Y3C2 (C2/m), (20-1) surface by r2SCAN meta-GGA → γ_surf 1.15 J/m^2
Co6GeMn5 (P-3m1), (10-13) surface by r2SCAN meta-GGA → γ_surf 2.27 J/m^2
B3FeRh10 (Fm-3m) by r2SCAN meta-GGA → bulk modulus B 256 GPa
RbLiCl2 (Cmcm) by r2SCAN meta-GGA → calculated band gap 5.91 eV
Sc2SnSb (Cmcm) by optB86b-vdW → calculated density 5.66 g/cc, ΔE vs. competing phases 30 meV per atom, density of states at the Fermi energy 0.41 per eV per atom
Au5GePd6 (Immm), (012) surface by r2SCAN meta-GGA → γ_surf 1.32 J/m^2
C3K4N6Sr (Im-3m) by r2SCAN+rVV10 → volume per atom 16.6 Å3/atom
Cu4Mo5O17 (P-1) by r2SCAN meta-GGA → modulus of elasticity in shear 33 GPa, modulus of elasticity 88 GPa
FeLa3MnS7 (P6_3) by r2SCAN meta-GGA → volume per atom 22.9 Å3/atom
In2NTi2 (R-3m) by r2SCAN meta-GGA → bulk modulus B 114 GPa
BaNiZn2 (Cmcm) by r2SCAN meta-GGA → modulus of elasticity in shear 25 GPa, modulus of elasticity 64 GPa
Magnéli phase O17V9 by the RPA on the spins' coupling (on r2SCAN+U's orbitals) (remark: too small to rank the orders) → RPA ferromagnetic stabilization energy 1 meV per magnetic atom
CoO4Te (P2_1/c) by r2SCAN meta-GGA → largest atomic magnetic moment 2.57 μ_B, magnetization 0.00 T, energy of the lowest non-ferromagnetic order relative to the ferromagnetic state -23 meV per magnetic atom
B-Ta2O5 (C2/c) by the RPA on formation and cohesion (on r2SCAN's orbitals) → formation energy from exact exchange plus RPA correlation (EXX+RPA) -3.00 eV/atom, RPA cohesive energy 7.06 eV/atom [measured: Ta2O5 (phase not stated): formation enthalpy -489 kcal/mol (298 K), cohesive energy 7.16 eV per atom (atomization enthalpy at 298 K, from measured heats, thermochemical cycle)]
CuFe2GaTe4 (I-42m) by UppASD on a fit to orders in HSE06 (remark: near the ordering temperature) → frequency at the top of the magnon spectrum at 300 K 10.1 THz
B2 CoGa (Pm-3m) by r2SCAN meta-GGA → calculated density 9.17 g/cc, ΔE vs. competing phases -10 meV per atom, energy of cohesion 3.97 eV/atom, density of states at the Fermi energy 0.31 per eV per atom
Hf2MoSi2 (P4/mbm) by r2SCAN meta-GGA → calculated density 10.20 g/cc, ΔE vs. competing phases -26 meV per atom, energy of cohesion 6.38 eV/atom, density of states at the Fermi energy 0.27 per eV per atom
YAlO3 (Pnma) by HSE06 hybrid DFT → volume per atom 10.1 Å3/atom [measured: YAlO3 (P63/mmc): volume 12.34 Å³/atom (diffraction)]
alpha-SSn by rev-vdW-DF2 → E_f -0.54 eV/atom [measured: formation enthalpy -101 kJ/mol (orthorhombic)]
Co2GeP (Pmn2_1), (011) surface, NSP calculation by r2SCAN meta-GGA → γ_surf 1.88 J/m^2
NSe3Th4 (Cmmm) by r2SCAN meta-GGA → magnetization M 0.00 μB per atom
S8V5 (C2/m) by r2SCAN meta-GGA → largest atomic magnetic moment 1.77 μ_B, magnetization 0.00 T, energy of the lowest non-ferromagnetic order relative to the ferromagnetic state -3 meV per magnetic atom [measured: ordered moment 1.5 μB (for V, neutron diffraction)]
Ca3O9Y4 (R32) by r2SCAN+rVV10 → bulk modulus B 127 GPa
BrNa3O (Pm-3m) by r2SCAN meta-GGA → magnetization M 0.00 μB per atom
Mg2O5W (Cmcm) by HSE06 hybrid DFT → calculated band gap 3.91 eV
FNZr (P2_1/c), (100) surface by r2SCAN meta-GGA → IP 5.64 eV
NdTiBi3 (Pbcm), temperature: 1110, phases: both by r2SCAN+rVV10 → V_cryst (AIMD, 1110 K) 29.23 Å3/atom
GeSbSe (C2/m) by r2SCAN+rVV10 → calculated density 5.34 g/cc, ΔE vs. competing phases 66 meV per atom, energy of cohesion 3.28 eV/atom
Mg2PdSr (Cmcm) by r2SCAN meta-GGA → bulk modulus B 38 GPa
chalcopyrite CdSb2Si, (101) surface by r2SCAN+rVV10 → γ_surf 0.65 J/m^2
F8Sc2Sr (I-42m), temperature: 300 by PET-MAD, anharmonic (SCPH), on a structure that the potential relaxed and DFT didn't → lowest static phonon frequency in the supercell at 300 K (SCPH, machine-learned potential) 25 1/cm, lowest static phonon frequency among unit-cell-doubling modes at 300 K from SCPH using a machine-learning interatomic potential 25 1/cm, degree of anharmonicity at 300 K with zero-point vibrations included (SCPH, ML potential) 0.28, vibrational contribution to the free energy at 300 K by SCPH with a machine-learned force field (MLFF) 10.3 meV per atom, temperature above which the structure is dynamically stable by SCPH with a machine-learning interatomic potential 0.0 K, lattice anharmonicity σ at 300 K (SCPH with a machine-learned force field, zero-point effects omitted) 0.27
Sr5Ga2 (C2/c) by r2SCAN meta-GGA → modulus of elasticity in shear 10 GPa, modulus of elasticity 25 GPa